Calculated properties

compound & symmetry & system & theory & remark & result & measured \\
\hline
LaNiCuSi$_{2}$ (lanthanum nickel copper silicide) & P4/nmm & +1.5% biaxial strain in (001), no Poisson relaxation & r2SCAN meta-GGA & - & density of electronic states g(E) within roughly 0.2 eV on either side of the Fermi level 0.382 states/eV per atom; energy relative to the unstrained structure 5.993 meV/atom; average in-plane normal stress (+ tensile, − compressive) 3.820 GPa & - \\
In3GaSe3S & R3m & - & vdW-DF2 & doubtful: it includes the strain energy of another functional's geometry & formation enthalpy -0.5 eV atom⁻¹ & - \\
Mg3MnO4 & Pmmm & - & HSE06 hybrid DFT & - & net magnetization 0.0 μB per atom & - \\
Y$_{3}$MoO$_{6}$ (yttrium molybdenum oxide) & R$\bar{3}$ & +3% biaxial strain in (10$\bar{1}$0), no Poisson relaxation & DFT (PBEsol) & doubtful: a missing or small moment may come from starting with too little spin, or none & density of electronic states g(E) within roughly 0.4 eV on either side of the Fermi level 0.622 states/eV per atom; energy relative to the unstrained structure 23.18 meV/atom; average in-plane normal stress (+ tensile, − compressive) 9.078 GPa & - \\
Sn$_{3}$Ge$_{3}$SeS$_{3}$Te$_{2}$ & P1 & P1 chemical order, 38% hetero-pairs & DFT (PBEsol) & - & mass density 5.753 g/cm³; average distance from each atom to its closest neighbor 2.685 angstrom; cell parameter a 8.117 angstrom; unit cell dimension b 8.195 angstrom; c lattice constant 9.169 angstrom & - \\
CB4Cl6O & R3m & - & MN12-SX & - & theoretical bandgap energy 5.5 eV & - \\
HgMg$_{7}$S$_{6}$Se$_{2}$ & P3m1 & - & SevenNet-l3i5 (machine-learned potential) & - & Voigt–Reuss–Hill shear modulus 17.62 GPa; modulus of elasticity (Hill average) 47.44 GPa; c$_{11}$ 77.14 GPa; c$_{12}$ 43.38 GPa; c$_{13}$ 34.19 GPa; c$_{33}$ 85.89 GPa & - \\
Ir7Sn & Fm-3m & - & rMS-RPBEl & - & formation enthalpy 0.0 eV atom⁻¹ & - \\
V$_{2}$Pt$_{2}$Se$_{7}$Te & P3m1 & FM state & rVV10 & - & volume 23 Å³/atom & - \\
intermetallic Ta$_{6}$CrOsRu$_{4}$ & Immm & 6 GPa & HSE06 hybrid DFT & - & volume 15 Å³/atom & - \\
NiO$_{2}$ (nickel(IV) oxide) & I4$_{1}$/amd & - & r²SCAN+rVV10 & - & volume 10 Å³/atom & - \\
CsRbCa$_{2}$P$_{2}$ (cesium rubidium calcium phosphide) & P4mm & - & DFT (PBEsol) & - & volume 33 Å³/atom & - \\
intermetallic WIrCoCu & F$\bar{4}$3m & - & HSE06 hybrid DFT & doubtful & net magnetization 0.3 μB per atom & - \\
B4AlP3As2 & Imm2 & - & r2SCAN meta-GGA & - & volume 14 Å³/atom & - \\
Ta$_{3}$NbO$_{6}$ (tantalum niobium oxide) & P$\bar{1}$ & -1.2% axial strain in the [100] direction & r2SCAN meta-GGA & - & cell parameter a 6.634 angstrom; unit cell dimension b 6.736 angstrom; c lattice constant 6.747 angstrom; mass density 8.933 g/cm³; average distance from each atom to its closest neighbor 2.020 angstrom; minimum first-shell distance around Nb 2.103 angstrom & - \\
Cu3InO6 & Cmmm & - & HSE06 hybrid DFT & - & net magnetization 0.4 μB per atom & - \\
intermetallic Mg$_{2}$HfGa & P4/mmm & - & DFT (PBEsol) & - & volume 19 Å³/atom & - \\
InAlBi2 & Amm2 & - & MACE-MPA-0 (machine-learned potential) & - & Voigt–Reuss–Hill shear modulus 11.16 GPa; modulus of elasticity (Hill average) 30.19 GPa; ω$_{max}$(Γ) of the simulation cell 241.1 cm^-1; total energy with respect to the I$\bar{4}$2d-ordered phase 7.595 meV/atom; Hill-averaged Poisson ratio 0.353; v$_{L}$ (polycrystal) 2.762 km s⁻¹ & - \\
CdGe$_{2}$O$_{2}$Cl$_{2}$ & C2/m & - & r²SCAN+rVV10 & - & electron band mass 0.59 mₑ & - \\
intermetallic MgIr$_{2}$Sn$_{2}$ & P4/nmm & - & r²SCAN+SOC & doubtful: it includes the strain energy of another functional's geometry & formation enthalpy -0.2 eV atom⁻¹ & - \\
SrGe$_{2}$Te$_{3}$ & Immm & - & EV93 & doubtful & mean electronic dielectric constant ε$_{∞}$ 24.35; orientationally averaged refractive index in the long-wavelength limit 4.934 & - \\
Ca$_{2}$MnO$_{3}$ (calcium manganese oxide) & Immm & - & rigid-ion Morse (force field) & - & volume 13 Å³/atom & - \\
intermetallic Ca$_{3}$ScAu$_{4}$ & P4/mmm & -4.5% (001) biaxial strain & r2SCAN meta-GGA & - & volume 21 Å³/atom & - \\
intermetallic VAu$_{2}$ & Cmcm & +1.2% (010) biaxial strain & MACE-MPA-0 (machine-learned potential) & - & volume 17 Å³/atom & unstrained VAu2 (Cmcm): volume = 15.93 Å³/atom (diffraction) \\
SrCa$_{5}$Te$_{6}$ (strontium calcium telluride) & C2/m & - & PET-MAD-S 1.6 (machine-learned potential) & - & formation enthalpy -2.0 eV atom⁻¹ & - \\
Mg$_{3}$ZnSTe$_{3}$ & R3m & - & HSE06 hybrid DFT & - & bulk modulus B$_{0}$ 44 GPa & - \\
SiGe$_{2}$C & P3m1 & - & HSE06 hybrid DFT & - & theoretical bandgap energy 0.0 eV & - \\
Pb$_{4}$Hg$_{2}$SeTe$_{5}$ & Cm & - & M08-HX & - & theoretical bandgap energy 3.1 eV & - \\
Li$_{3}$SbO$_{4}$ (lithium orthoantimonate) & I4/mmm & - & vdW-DF2 & - & softest optical mode frequency at q = 0 (negative if unstable) -82.03 cm^-1 & - \\
MgVO$_{3}$ (magnesium vanadium oxide) & Cmcm & -3% (010) biaxial strain & rSCAN & - & optical reflectance for 589 nm light 16.07 %; 589 nm refractive index 2.314; optical constant k at λ = 589 nm 0.214; 193 nm refractive index 1.919; optical constant k at λ = 193 nm 0.964 & - \\
C$_{5}$H$_{11}$NO$_{2}$ & P2$_{1}$/c & 6 GPa & r²SCAN+D3(BJ) & - & cell parameter a 4.887 angstrom; unit cell dimension b 8.247 angstrom; c lattice constant 12.52 angstrom; mass density 1.577 g/cm³; average distance from each atom to its closest neighbor 1.121 angstrom; minimum first-shell distance around N 1.011 angstrom & - \\
Cu4Cd3PbBi4 & P-43m & - & r2SCAN meta-GGA & - & volume 23 Å³/atom & - \\